| crystal | symmetry | system | theory | result | experimental value |
|---|---|---|---|---|---|
| CaPSbSrZn | Cmc2₁, No. 36 | - | HSE06 + SOC | undoped Seebeck coefficient at 300 K in the density-of-states scattering model 925 μV K⁻¹; undoped Seebeck coefficient at 600 K in the density-of-states scattering model 484 μV K⁻¹; undoped Seebeck coefficient at 900 K in the density-of-states scattering model 324 μV K⁻¹ | - |
| δ-strontium metasilicate | - | at 600 K | r2SCAN | phonon frequency at 50% of cumulative κ_lat (grain size 100 nm) 50 cm^-1; phonon frequency at 90% of cumulative κ_lat (grain size 100 nm) 261 cm^-1 | - |
| MgSe₄SnZn | I4̄, No. 82 | - | r2SCAN and r2SCAN+rVV10 | ordinary refractive index 2.464; refractive index for light polarized along the c axis 2.560 | - |
| BNbNi | Cmcm, No. 63 | - | r2SCAN | single-axis rms displacement u_rms (Nb, 0 K) 0.030 angstrom; single-axis rms displacement u_rms (Ni, 0 K) 0.043 angstrom; single-axis rms displacement u_rms (B, 0 K) 0.053 angstrom | - |
| Na₂O₆Si₂Zn | Fdd2, No. 43 | - | r2SCAN | mean atomic volume 12.8 A^3/atom | volume 12.87 Å³/atom (diffraction) |
| Cr(SeO3)2 | P21/c | - | r2SCAN+U and HSE06 | highest polar longitudinal optical phonon frequency 833 cm^-1 | - |
| Heusler ScCu2Ga | Fm-3m | - | r2SCAN | SC transition temperature (mu star = 0.10) 0.25 K; SC transition temperature (mu star = 0.16) 0.00 K | - |
| NaErO2 | C2/c | - | r2SCAN | percent change in lattice parameter a per 1% change in volume 0.22; per cent change in b-axis length for a unit-cell volume change of 1 per cent 0.20; percentage lattice strain Δc/c at 1% volume dilatation 0.38 | - |